Calculated properties

Formula	Space group	Case	Method	Remark	Result	experiment
MnAu5Sb	P4/mmm	-	LDA	without LO-TO splitting	top optical phonon 173 cm⁻¹	-
orthorhombic HfZrMoTiO8	P222	-0.8% axial strain in the [010] direction	HSE	-	volume 10 Å³ per atom	-
monoclinic ordered BeSnP1.5As0.5	C2	-	QSGW	-	calculated smallest direct gap 1.615 eV	-
Co2Pd3Ni2	R3m	-	SevenNet-l3i5 (machine-learned potential)	-	lowest optical phonon at the zone centre (negative if imaginary) 46.48 cm⁻¹	-
trigonal Sn9Si2C	P3m1	-	HSE	-	density of states within about 0.4 eV of the Fermi level 0.139 states/eV per atom	-
monoclinic Ru2MoAl7Co	Cm	-	PET-OMat-S (machine-learned potential)	-	shear modulus (Hill average) 61.03 GPa; Young's modulus (Hill average) 161.0 GPa; Poisson's ratio (Hill average) 0.319; longitudinal speed of sound in a polycrystal 6.291 km/s; transverse speed of sound in a polycrystal 3.244 km/s; elastic Debye temperature 446.4 K	-
monoclinic ordered Ta0.5Nb0.5VGe0.5Si0.5	Pm	-	r²SCAN	-	density 8.838 g/cm³; mean distance to the nearest neighbour 2.560 Å; lattice constant a 7.055 Å; lattice constant b 3.561 Å; lattice constant c 7.126 Å; β of the conventional cell 90.01 °	-
monoclinic Mg3Cd2HgTe6	Cm	-3% axial strain in the [100] direction	r²SCAN	-	volume 34 Å³ per atom	-
rhombohedral Na5H4F	R-3m	-	PET-MAD-S 1.6 (machine-learned potential)	-	shear modulus (Hill average) 23.39 GPa; Young's modulus (Hill average) 53.23 GPa; elastic constant C11 56.17 GPa; elastic constant C12 8.46 GPa; elastic constant C13 8.72 GPa; elastic constant C33 56.23 GPa	-
hexagonal molybdenum diselenide	P-6m2	-	HSE06+BSE	-	median energy of the optical transitions 3.686 eV	-
orthorhombic ordered Sn0.25Si0.25Ge0.5	Pmc21	-	GGA-PBEsol	-	volume 25 Å³ per atom	-
orthorhombic BeAg2SnTe4	Ama2	-	GGA-PBEsol	-	energy relative to the I-42m order 14.84 meV/atom	-
tetragonal MnMo3Ga4	P4/mmm	-	AM05	not the ground state	net moment 0.4 μB per atom	-
hexagonal Nb4Cu3	P6/mmm	-	PET-MAD-S 1.6 (machine-learned potential)	-	shear modulus (Hill average) 66.95 GPa; Young's modulus (Hill average) 177.6 GPa; elastic constant C11 261.4 GPa; elastic constant C12 131.0 GPa; elastic constant C13 107.7 GPa; elastic constant C33 315.7 GPa	-
monoclinic BaGaP2O8	C2/m	-	LAK	-	density of states within about 0.4 eV of the Fermi level 0.675 states/eV per atom	-
trigonal plutonium(III) oxysulfide	P-3m1	-	HSE	-	volume 18 Å³ per atom	volume = 18.13 Å³/atom (diffraction)